Calculated properties

We ran r2SCAN+U+rVV10 on FeF2 in C2/m and found that its formation energy is -2.50 eV atom⁻¹. Experimentally, FeF2 (P42/mnm) has a formation enthalpy of -711.3 kJ/mol (298 K). We ran HSE06 on Na2MgRuH6 in Fm-3m, #225 and found that its computed Eg (direct) is 2.71 eV. When Ca7Fe2O9 in Imm2 is calculated with r2SCAN+U, the net spin moment is 0.00 μB per atom. When orthorhombic CuGeO3 is calculated with rev-vdW-DF2, the volumetric mass density is 4.96 g/cm3 and the energy relative to competing phases is 68 meV/atom. As measured, it has a density of 5.1 g/cm³ (300 K). We ran r²SCAN on LuZrSn4 in I41md, #109 and found that its formation energy is -0.46 eV atom⁻¹. We ran PBE on Cs4RbCl5 in Cmcm and found that its volumetric mass density is 2.51 g/cm3, its energy relative to competing phases is 40 meV/atom and its crystal binding energy relative to isolated atoms is 3.04 eV atom⁻¹. We ran HSE06 on pyrochlore Lu2Hf2O7 and found that its computed bandgap is 4.29 eV. When CuAl in Cmcm is calculated with r²SCAN, the V/N is 13.3 A^3/atom. In the lab, CuAl (C2/m) shows a volume of 14.03 Å³/atom (diffraction). When Mo2NF5 in P4/mmm, #123 is calculated with r²SCAN, the V/N is 16.0 A^3/atom. When LiBO2 in Cmc21, #36 is calculated with HSE06, the computed bandgap is 6.98 eV. Experimentally, LiBO2 (P21/c) has an optical gap of 7.56 eV (vacuum-UV transmission cutoff). We ran r²SCAN on KNa2TlBr4 in Imma, #74 and found that its computed bandgap is 2.89 eV. When Zr2Ti6Ta in P3m1 is calculated with r²SCAN, the formation energy is 0.07 eV atom⁻¹. We ran HSE06 on CaB2C2 in I4/mcm, #140 and found that its computed bandgap is 1.00 eV. When Li2Pt4ZnAl in P4/mmm, #123 is calculated with r²SCAN, the formation energy is -0.78 eV atom⁻¹. We ran r²SCAN on Hf2PbB in P63/mmc, #194 and found that its elastic shear modulus is 78 GPa and its modulus of elasticity is 190 GPa. When Ag7Hg2Cl11 in C2/m, #12 is calculated with r²SCAN, the volumetric mass density is 5.24 g/cm3 and the crystal binding energy relative to isolated atoms is 2.42 eV atom⁻¹.